Task: estimate the GW (G0W0 from LDA) result for Cd2ZnS2Se [P3m1].
Answer: computed bandgap energy 1.14 eV

Q: What does DFT-PBEsol give for CuS6Y3 [P-1, No. 2]?
A: The lowest zone-centre optic mode frequency (negative when imaginary) is 20.45 cm-1.

Q: What does AK13 give for Al2BInN4 [P3m1, No. 156]?
A: The relative permittivity ε_r (electronic contribution, averaged over directions) is 5.284 and the n_avg (long-wavelength limit, mean over directions) is 2.299.

Q: What does DFT-PBEsol give for FePt9Ti2 [P4/mmm, No. 123] (remark: not the ground state)?
A: The near-Fermi-level density of states (DOS, window half-width ≈ 0.4 eV) is 0.720 states/eV per atom, the spin polarization P close to the Fermi level is -32.81 %, the G_Hill is 116.2 GPa, the polycrystalline Young's modulus (Hill) is 304.0 GPa, the single-crystal elastic constant C11 is 376.2 GPa and the single-crystal elastic constant C12 is 205.2 GPa.

Task: estimate the DFT (LDA) result for a sheet of HfO2.
Answer: ionization energy 8.24 eV

Task: estimate the DFT-PBEsol result for C8MoNb4Si3 [P3m1, No. 156] ((0001) biaxial strain, ε = +1.6%) (remark: doubtful: the average over energy may be far from the value at the Fermi level itself, and can even change the other way).
Answer: near-Fermi-level density of states (DOS, window half-width ≈ 0.4 eV) 0.461 states/eV per atom

Task: estimate the DFT-PBEsol result for Mg2O6SbY [R3, No. 146].
Answer: E_form -2.59 eV atom⁻¹

Q: What does DFT-PBEsol give for Al5Co2CuNi2 [Amm2, No. 38]?
A: The near-Fermi-level density of states (DOS, window half-width ≈ 0.2 eV) is 0.461 states/eV per atom.

Task: estimate the DFT-PBEsol result for CoPd4Zn [P4/mmm, No. 123].
Answer: lowest zone-centre optic mode frequency (negative when imaginary) 86.53 cm-1

Experiment gives C8H4Cl2N2 (C2/c) a = 3.828, b = 18.905, c = 10.887 Å (120 K, X-ray diffraction, on the paper's own axes).
Task: estimate the r2SCAN+D3(BJ) result for C8H4Cl2N2 [C2/c, No. 15] (at a pressure of 4 GPa).
Answer: unit-cell edge length a 3.490 Å, lattice parameter b 18.18 Å, length of lattice vector c 10.07 Å, ρ 2.072 g cm⁻³, mean nearest-neighbour distance 1.247 Å and min. C–1NN distance 1.079 Å

Task: estimate the r2SCAN+D3(BJ) result for C22H18B2 [P2_1/c, No. 14] (remark: doubtful: the cell isn't fully relaxed).
Answer: effective mass of electrons 2.00 m_e

Q: What does EAM (force field) give for AgAu2Cu2Pd3 [R3m, No. 160]?
A: The lowest zone-centre optic mode frequency (negative when imaginary) is 54.86 cm-1.

Q: What does r2SCAN+D3(BJ) give for HfTe6TiV [P3m1, No. 156] ((0001) biaxial strain, ε = -1.6%)?
A: The net magnetization is 0.15 Bohr magnetons per atom.

Task: estimate the HLE16 result for C7Si4Ti3 [R3m, No. 160] ((0001) biaxial strain, ε = +0.8%) (remark: doubtful).
Answer: directionally averaged hole effective mass (harmonic mean) 0.758 m_e

Q: What does PET-OMAD-S (machine-learned potential) give for HgTe6Zn5 [P1, No. 1]?
A: The E_form is -0.24 eV atom⁻¹.

Task: estimate the GAM result for ScInSeTe2 [R-3m] (R-3m order with 33% unlike pairs) (remark: doubtful: it includes the strain energy of another functional's geometry).
Answer: E_form -0.44 eV atom⁻¹

Task: estimate the DFT-PBEsol result for AuBiCa [P6_3mc, No. 186].
Answer: near-Fermi-level density of states (DOS, window half-width ≈ 0.2 eV) 0.157 states/eV per atom

Q: What does DFT-PBEsol give for Hf2FeIn [P4/mmm]?
A: The E_form is -0.25 eV atom⁻¹.

Q: What does rev-vdW-DF2 give for Ru2SiGe [P-3m1]?
A: The near-Fermi-level density of states (DOS, window half-width ≈ 0.4 eV) is 0.235 states/eV per atom.

Q: What does DFT (LDA) give for ordered Cs0.5Rb0.5MgSb0.75As0.25 [I4mm, No. 107] (in the Cs2K2Mg4Sb3As lattice)?
A: The effective mass of electrons is 0.12 m_e.

Task: estimate the HSEsol result for IrMoNi [P2_1/m, No. 11].
Answer: computed bandgap energy 0.00 eV

Task: estimate the SevenNet-0 (machine-learned potential) result for Co3CuNb2 [R-3m, No. 166] ((10-10) biaxial strain, ε = +2%).
Answer: mean atomic volume 13.2 A^3/atom

Q: What does DFT-HSE06 give for Cu3Ta [Fm-3m, No. 225]?
A: The lowest zone-centre optic mode frequency (negative when imaginary) is 154.2 cm-1.

Task: estimate the v2-sregTM result for FeIr6Ru [P4/mmm, No. 123].
Answer: net magnetization 0.00 Bohr magnetons per atom